Experiment gives ZnSnP2 (I-42d) a thermal conductivity of 4.2 W/(m K) (polycrystal, 300 K, flash thermal diffusivity). When chalcopyrite ZnSnP2 in I-42d (temperature: 300) is calculated with Boltzmann equation in the hybrid HSE06, the HSE06 lattice thermal conductivity κ_lat at 300 K, averaged over x, y and z is 37.67 W/(m·K), the smallest principal value of the HSE06 BTE lattice thermal conductivity tensor at 300 K is 37.06 W/(m·K), the anisotropy factor κ_lat(max)/κ_lat(min) at T = 300 K from the BTE with the HSE06 hybrid functional is 1.05, the average fractional linewidth Γ/ω at T = 300 K from the HSE06 phonon BTE is 0.36 % and the ratio of coherences' conductivity κC to total lattice thermal conductivity at 300 K (Boltzmann equation, HSE06) is 0.54 %.
We ran Boltzmann equation in the hybrid HSE06 on ScGaO3 in C2/m (temperature: 300) and found that its HSE06 lattice thermal conductivity κ_lat at 300 K, averaged over x, y and z is 22.85 W/(m·K), its smallest principal value of the HSE06 BTE lattice thermal conductivity tensor at 300 K is 15.76 W/(m·K), its anisotropy factor κ_lat(max)/κ_lat(min) at T = 300 K from the BTE with the HSE06 hybrid functional is 2.14, its mode-averaged phonon linewidth normalized by frequency at 300 K with the HSE06 hybrid functional is 1.0 % and its ratio of coherences' conductivity κC to total lattice thermal conductivity at 300 K (Boltzmann equation, HSE06) is 1.34 %.
When Mg4VO5 in C2/m (temperature: 300) is calculated with Boltzmann equation in the hybrid HSE06 (remark: without scattering by spins), the HSE06 lattice thermal conductivity κ_lat at 300 K, averaged over x, y and z is 27.04 W/(m·K), the smallest principal value of the HSE06 BTE lattice thermal conductivity tensor at 300 K is 20.40 W/(m·K) and the anisotropy factor κ_lat(max)/κ_lat(min) at T = 300 K from the BTE with the HSE06 hybrid functional is 1.64.
Measurements on CdGeP2 (I-42d) find a thermal conductivity of 11 W/(m K) (300 K). When chalcopyrite CdGeP2 in I-42d (temperature: 300) is calculated with Boltzmann equation in the hybrid HSE06, the HSE06 lattice thermal conductivity κ_lat at 300 K, averaged over x, y and z is 15.58 W/(m·K), the smallest principal value of the HSE06 BTE lattice thermal conductivity tensor at 300 K is 15.56 W/(m·K), the anisotropy factor κ_lat(max)/κ_lat(min) at T = 300 K from the BTE with the HSE06 hybrid functional is 1.00, the average fractional linewidth Γ/ω at T = 300 K from the HSE06 phonon BTE is 0.65 % and the ratio of coherences' conductivity κC to total lattice thermal conductivity at 300 K (Boltzmann equation, HSE06) is 0.81 %.
We ran Boltzmann equation in the hybrid HSE06 on SrTiN2 in P4/nmm (temperature: 300) and found that its HSE06 lattice thermal conductivity κ_lat at 300 K, averaged over x, y and z is 10.6 W/(m·K), its smallest principal value of the HSE06 BTE lattice thermal conductivity tensor at 300 K is 9.16 W/(m·K), its anisotropy factor κ_lat(max)/κ_lat(min) at T = 300 K from the BTE with the HSE06 hybrid functional is 1.24, its average fractional linewidth Γ/ω at T = 300 K from the HSE06 phonon BTE is 1.47 % and its ratio of coherences' conductivity κC to total lattice thermal conductivity at 300 K (Boltzmann equation, HSE06) is 1.80 %.
When yttrium disulfide (YS2) in P21/c (temperature: 300) is calculated with Boltzmann equation in the hybrid HSE06, the HSE06 lattice thermal conductivity κ_lat at 300 K, averaged over x, y and z is 2.86 W/(m·K), the smallest principal value of the HSE06 BTE lattice thermal conductivity tensor at 300 K is 2.69 W/(m·K), the anisotropy factor κ_lat(max)/κ_lat(min) at T = 300 K from the BTE with the HSE06 hybrid functional is 1.13, the mode-averaged phonon linewidth normalized by frequency at 300 K with the HSE06 hybrid functional is 1.8 % and the ratio of coherences' conductivity κC to total lattice thermal conductivity at 300 K (Boltzmann equation, HSE06) is 7.84 %.
We ran Boltzmann equation in the hybrid HSE06 on Rb2InGe4As7 in Cm (remark: k-mesh untested) and found that its HSE06 lattice thermal conductivity κ_lat at 300 K, averaged over x, y and z is 1.26 W/(m·K).
In experiments on CuGaTe2 (I-42d), the thermal conductivity is 6.7 W/(m K) (300 K, less the electrons' part, lattice part). When chalcopyrite copper gallium telluride in I-42d (temperature: 300) is calculated with Boltzmann equation in the hybrid HSE06, the HSE06 lattice thermal conductivity κ_lat at 300 K, averaged over x, y and z is 9.92 W/(m·K), the smallest principal value of the HSE06 BTE lattice thermal conductivity tensor at 300 K is 9.76 W/(m·K), the anisotropy factor κ_lat(max)/κ_lat(min) at T = 300 K from the BTE with the HSE06 hybrid functional is 1.05, the average fractional linewidth Γ/ω at T = 300 K from the HSE06 phonon BTE is 1.05 % and the ratio of coherences' conductivity κC to total lattice thermal conductivity at 300 K (Boltzmann equation, HSE06) is 1.28 %.
When ZnIn2SnO6 in Ibca (temperature: 300) is calculated with Boltzmann equation in the hybrid HSE06, the HSE06 lattice thermal conductivity κ_lat at 300 K, averaged over x, y and z is 5.21 W/(m·K), the smallest principal value of the HSE06 BTE lattice thermal conductivity tensor at 300 K is 5.10 W/(m·K), the anisotropy factor κ_lat(max)/κ_lat(min) at T = 300 K from the BTE with the HSE06 hybrid functional is 1.05, the average fractional linewidth Γ/ω at T = 300 K from the HSE06 phonon BTE is 3.12 % and the ratio of coherences' conductivity κC to total lattice thermal conductivity at 300 K (Boltzmann equation, HSE06) is 15.99 %.
When Sn2GeO6 in P42/mnm (temperature: 300) is calculated with Boltzmann equation in the hybrid HSE06, the HSE06 lattice thermal conductivity κ_lat at 300 K, averaged over x, y and z is 29.23 W/(m·K), the smallest principal value of the HSE06 BTE lattice thermal conductivity tensor at 300 K is 27.13 W/(m·K), the anisotropy factor κ_lat(max)/κ_lat(min) at T = 300 K from the BTE with the HSE06 hybrid functional is 1.23, the mode-averaged phonon linewidth normalized by frequency at 300 K with the HSE06 hybrid functional is 0.9 % and the ratio of coherences' conductivity κC to total lattice thermal conductivity at 300 K (Boltzmann equation, HSE06) is 1.56 %.
We ran Boltzmann equation in the hybrid HSE06 on ordered CdSe0.5S0.5 in R3m (temperature: 300) and found that its HSE06 lattice thermal conductivity κ_lat at 300 K, averaged over x, y and z is 10.1 W/(m·K), its smallest principal value of the HSE06 BTE lattice thermal conductivity tensor at 300 K is 10.04 W/(m·K), its anisotropy factor κ_lat(max)/κ_lat(min) at T = 300 K from the BTE with the HSE06 hybrid functional is 1.01, its average fractional linewidth Γ/ω at T = 300 K from the HSE06 phonon BTE is 2.05 % and its ratio of coherences' conductivity κC to total lattice thermal conductivity at 300 K (Boltzmann equation, HSE06) is 0.81 %.
When CaMnO3 (Pnma) is measured, the thermal conductivity is 3.5 W/(m K) (polycrystal, 295 K). When calcium manganite (CaMnO3) in Pnma (temperature: 300) is calculated with Boltzmann equation in the hybrid HSE06 (remark: without scattering by spins), the HSE06 lattice thermal conductivity κ_lat at 300 K, averaged over x, y and z is 8.85 W/(m·K), the smallest principal value of the HSE06 BTE lattice thermal conductivity tensor at 300 K is 8.48 W/(m·K) and the anisotropy factor κ_lat(max)/κ_lat(min) at T = 300 K from the BTE with the HSE06 hybrid functional is 1.08.